When C28H24N2O4Te4 in P-1 is calculated with HSE06+D3, the V/N is 11.8 Å³ per atom.

When cotunnite HfO2 in Pnma is calculated with DSH, the calculated E_g (direct) is 5.539 eV and the median energy of optical excitations is 11.20 eV. Experiment gives HfO2 (monoclinic, P21/c) a smallest direct gap of 5.61 eV (powder, 300 K, diffuse reflectance).

When Ag2S3 in Immm is calculated with LDA, the V/N is 18.3 Å³ per atom.

We ran MACE-MPA-0 (machine-learned potential) on Hf2NbFe4Ge4 in Immm and found that its heat of formation is -0.40 eV atom⁻¹.

We ran PET-OMat-S (machine-learned potential) on Ba2Pd3SiZn4 in C222 (remark: without LO-TO splitting) and found that its highest phonon wavenumber at q = 0 (without LO–TO splitting) is 234 cm^-1.

We ran MS-PBEl on TiCo2PdSi5 in P3m1 and found that its electronic DOS in a window of about ±0.2 eV centered on the Fermi energy is 0.423 states/eV per atom.

We ran SevenNet-0+D3(BJ) (machine-learned potential) on Hf2ZrS4Se2 in P-3m1 and found that its bulk modulus B_0 is 40 GPa.

When ScHSSe in Cmc21 (+3% biaxial strain in the (010) plane, other dimensions held) is calculated with rev-vdW-DF2 (remark: doubtful), the direction-averaged hole mass m_h (harmonic mean) is 0.539 mₑ.

When CaFeIrGe2 in I-4m2 (under biaxial strain of +1.5% in the (100) plane, other dimensions fixed) is calculated with r²SCAN, the net magnetic moment μ is 0.56 μB/atom.

When Sr2CuCrO3S in Pmmn (parallel spin configuration) is calculated with GGA-PBEsol, the maximum local spin moment is 2.666 Bohr magnetons.

When Ga2Al3N5 in C2/m is calculated with GW (G0W0 from PBE), the calculated electronic band gap is 3.86 eV. In the lab, Ga2Al3N5 (alloy, P63mc) shows a band gap of 5.0 eV (film, 10 K, band-edge photoluminescence peak).

We ran OFR2 on MgGeAs2 in I-42d and found that its heat of formation is -0.29 eV atom⁻¹.